Q: What does DFT-PBEsol give for tetragonal TiWO5 (I4mm) (at p = 8 GPa)?
A: The calculated lowest direct band-gap energy E_dir is 0.849 eV.

Task: estimate the PBE0@PBE result for GaIn2BN4 (P3m1).
Answer: calculated lowest direct band-gap energy E_dir 2.142 eV

Q: What does WC give for orthorhombic GeZrTi2O8 (Cmm2) (in the HfZrTi2O8 lattice)?
A: The calculated lowest direct band-gap energy E_dir is 1.448 eV.

Task: estimate the GLLB-SC result for 3C-SiC (F-43m).
Answer: calculated lowest direct band-gap energy E_dir 5.607 eV
In the lab, it shows a smallest direct gap of 6.0 eV (cubic, 300 K).

Task: estimate the hybrid DFT (HSE06) result for SrCaSn2O6 (P4/mmm).
Answer: calculated lowest direct band-gap energy E_dir 3.756 eV

Task: estimate the DFT-PBE result for trigonal Ti2PbCN2 (P3m1) (remark: doubtful: the gap is so narrow that the bands may be crossed or inverted).
Answer: calculated lowest direct band-gap energy E_dir 0.732 eV

Q: What does HSEsol give for NaCl-type CdS?
A: The calculated lowest direct band-gap energy E_dir is 2.829 eV.
Experimentally, CdS (wurtzite, P63mc) has a band gap of 2.5 eV.

Task: estimate the rev-vdW-DF2 result for trigonal W2SeTe3 (P3m1).
Answer: calculated lowest direct band-gap energy E_dir 0.764 eV

Q: What does r²SCAN+SOC give for rhombohedral Ag2ClBr (R-3m)?
A: The calculated lowest direct band-gap energy E_dir is 1.284 eV.

Q: What does GW (G₀W₀@PBE) give for CaF2 (Fm-3m)?
A: The calculated lowest direct band-gap energy E_dir is 11.25 eV.
As measured, it has a smallest direct gap of 12.1 eV (far-UV reflectance).

Q: What does LAK give for Hf2GeSiO8 (C2/m)?
A: The calculated lowest direct band-gap energy E_dir is 2.423 eV.

Task: estimate the HSE06@PBE result for CaB2SnO6 (R-3).
Answer: calculated lowest direct band-gap energy E_dir 5.892 eV

Q: What does PBE0 give for cubic HfSiO4 (F-43m)?
A: The calculated lowest direct band-gap energy E_dir is 7.232 eV.

Q: What does GLLB-SC give for rhombohedral SnSiC2 (R3m) (ε_biax = +1.6% in the (0001) plane)?
A: The calculated lowest direct band-gap energy E_dir is 2.921 eV.

Task: estimate the hybrid DFT (HSE06) result for orthorhombic TiZrO4 (Cmmm).
Answer: calculated lowest direct band-gap energy E_dir 3.889 eV
In experiments on TiZrO4 (alloy, Pbcn), the band gap is 3.65 eV (diffuse reflectance at room temperature).

Task: estimate the HSE06@PBE result for KI (P63/mmc).
Answer: calculated lowest direct band-gap energy E_dir 4.665 eV
In the lab, KI (Fm-3m) shows a band gap of 6.3 eV (direct).